When SiGe (R-3m) (-1.5% biaxial strain in the (0001) plane) is calculated with GFN1-xTB (tight binding), the volume is 23 Å³/atom.
When Hf3TiN4 (Cmmm) is calculated with MACE-MPA-0 (machine-learned potential), the volume is 11 Å³/atom.
We ran DFT-r2SCAN on SrYAg$_2$ (P4/mmm, tetragonal) and found that its volume is 27 Å³/atom.
We ran DFT (LDA) on MgV$_2$Ga$_4$ (I4/mmm, tetragonal) and found that its volume is 15 Å³/atom.
We ran DFT-PBEsol on MgIn$_3$O (Pm$\bar{3}$m, cubic) and found that its volume is 22 Å³/atom.
When AgCNTe (Cm, monoclinic) is calculated with DFT (LDA), the volume is 28 Å³/atom.
We ran DFT-r2SCAN on CsYHgBr6 (P312) (at 2 GPa) and found that its volume is 36 Å³/atom.
We ran HSE06+D3 on CO$_2$ (P4$_2$/mnm, tetragonal) (under 6 GPa) and found that its volume is 11 Å³/atom. When CO2 (Pa-3) at ambient pressure is measured, the volume is 14.82 Å³/atom (150 K, diffraction).